Computed values

Calculations on Sr(ClO4)2 in I-4 with r²SCAN yield a volume of 14.2 Å³/atom. When Sr(ClO4)2 (Pbca) is measured, the volume is 14.79 Å³/atom (298 K, diffraction).

Calculations on Li3Ni4Al3O10 in P2/m with r²SCAN+U yield a volume of 8.6 Å³/atom.

Calculations on Ba₃Ho₄O₉ in R32 with r²SCAN (remark: 4f moments left out) yield a net magnetic moment of 0.00 μB/atom.

Calculations on GdThC₂Br in Cm with r²SCAN+rVV10 yield a density of 8.21 g/cm³, an energy above competing phases of 47 meV/atom, a cohesive energy of 6.42 eV/atom and a states at Fermi level of 0.36 per eV per atom.

With r²SCAN, we obtain for Ni₃TeI₅ in P31m a net magnetic moment of 0.00 μB/atom.

Calculations on PbF₃ in R3̄ with r²SCAN+rVV10 yield a share of Pb s in the valence edge of 36 %.

Calculations on lanthanum gadolinium oxide in P3m1 with r²SCAN yield a volume of 15.3 Å³/atom.

Calculations on Rb₄Mn₃F₁₂ in Cmmm with r²SCAN+U yield a density of 4.07 g/cm³ and an energy above competing phases of -12 meV/atom.

Calculations on Cd2Cr3RhTe8 in C2/c with r²SCAN yield a net magnetic moment of 0.64 μB/atom.

Calculations on ScSbSe3 in R3m with r²SCAN+D4 yield a formation energy of -1.09 eV/atom.

Calculations on VReCl₆ in Pnnm with PBE+U yield a density of 2.91 g/cm³.

With r²SCAN, we obtain for chalcopyrite TlCuS₂ a density of 6.19 g/cm³, a cohesive energy of 3.29 eV/atom and a states at Fermi level of 0.02 per eV per atom. Experimentally, it has a density of 6.32 g/cm³ (chalcopyrite).

With r²SCAN, we obtain for NaCl-type mercury telluride a net magnetic moment of 0.00 μB/atom.

With r²SCAN, we obtain for RbSc₂F₇ in P4/mmm a formation energy of -4.02 eV/atom.

With r²SCAN, we obtain for TlCu₂Te₂ in I4/mmm a formation energy of -0.20 eV/atom. In experiments on it, the formation enthalpy is -94.3 kJ/mol (298 K, EMF).

Calculations on LaIr₂Si in Cmcm with r²SCAN yield a formation energy of -1.07 eV/atom.

Calculations on U₂WOs₂ in Cmcm with r²SCAN yield a volume of 17.7 Å³/atom.

With an optimally tuned hybrid with spin-orbit coupling, we obtain for monoclinic Sr₂ScSbO₆ a calculated band gap of 6.60 eV.

With r²SCAN, we obtain for Cu2NiO3 in Pmmn a volume of 9.7 Å³/atom.

Calculations on lithium tellurite in Cc with r²SCANh yield a net magnetic moment of 0.00 μB/atom.

With PBE, we obtain for LaNi in Cmcm a net magnetic moment of 0.00 μB/atom.

Calculations on K3P7 in R3m with PET-MAD, harmonic, on a structure that the potential relaxed and DFT didn't yield a lowest optical phonon at Γ (negative if imaginary) by a learned potential of 51 cm⁻¹, a highest phonon at Γ without the LO shift by a learned potential of 472 cm⁻¹, a lowest phonon among the waves that double the cell (negative if imaginary) by a learned potential of -41 cm⁻¹, a most imaginary phonon (negative, or 0 if there is none) by a learned potential of -41 cm⁻¹ and a top of the phonon spectrum by a learned potential of 473 cm⁻¹.

Calculations on CaGaSiH in P3m1 with r²SCAN+rVV10 yield a density of 3.43 g/cm³, an energy above competing phases of 14 meV/atom and a cohesive energy of 3.58 eV/atom.

With r²SCAN, we obtain for Ni₆AlP₂ in P6̄2m a formation energy of -0.45 eV/atom.